DFT results

rhombohedral Ga<sub>6</sub>AlP<sub>7</sub> [R3m, rhombohedral] by GGA-PBE → average volume per atom 20.9 Å³ per atom
trigonal Hf<sub>3</sub>Nb<sub>2</sub> [P3m1, trigonal] by MACE-MPA-0 (machine-learned potential) → average volume per atom 20.7 Å³ per atom
hexagonal yttrium monotelluride (YTe) [P-6m2, hexagonal], +0.75% biaxial strain in the (0001) plane by MACE-MPA-0 (machine-learned potential) → average volume per atom 29.6 Å³ per atom [expt.: unstrained YTe (Fm-3m): volume 28.57 Å³/atom (diffraction)]
orthorhombic MnFe<sub>2</sub>Co<sub>2</sub>Ni<sub>7</sub> [Amm2, orthorhombic], -3.6% biaxial strain in the (001) plane by SevenNet-0 (machine-learned potential) → average volume per atom 10.6 Å³ per atom
HfSnO4 [Cmmm], -0.5% uniaxial strain along [001] by PET-OMat-S (machine-learned potential) → average volume per atom 12.7 Å³ per atom
orthorhombic InAlN<sub>2</sub> [Pmmn, orthorhombic] by MACE-MPA-0 (machine-learned potential) → average volume per atom 10.8 Å³ per atom
tetragonal Ba<sub>2</sub>BiTaO<sub>6</sub> [P4/mmm, tetragonal] by GGA-PBE → average volume per atom 16.3 Å³ per atom
monoclinic CrGa<sub>4</sub> [C2/m, monoclinic], -1% biaxial strain in the (001) plane by GGA-PBE → average volume per atom 15.9 Å³ per atom
trigonal InGa<sub>2</sub>P<sub>3</sub> [P3m1, trigonal] by GFN1-xTB (tight binding) → average volume per atom 23.4 Å³ per atom
Co3NiSi8 [Pmmm], +3% biaxial strain in the (001) plane by PET-OMAD-S (machine-learned potential) → average volume per atom 13.0 Å³ per atom
hexagonal PdPt<sub>2</sub> [P6<sub>3</sub>/mmc, hexagonal] by GGA-PBEsol → average volume per atom 15.1 Å³ per atom
orthorhombic K<sub>2</sub>TaNbO<sub>6</sub> [Amm2, orthorhombic] by MACE-MPA-0 (machine-learned potential) → average volume per atom 13.4 Å³ per atom
cubic CaIn [Pm-3m, cubic], +1% uniaxial strain along [111] by GGA-PBE → average volume per atom 29.2 Å³ per atom
rhombohedral Ti<sub>3</sub>Ni<sub>4</sub> [R-3, rhombohedral] by r2SCAN meta-GGA → average volume per atom 12.9 Å³ per atom [expt.: volume 13.03 Å³/atom (293 K, diffraction)]
monoclinic ZrTa<sub>2</sub>C<sub>3</sub> [C2/m, monoclinic], +1.5% biaxial strain in the (001) plane by GGA-PBEsol → average volume per atom 11.7 Å³ per atom
TaScS2 [P-6m2] by PW91 → average volume per atom 20.1 Å³ per atom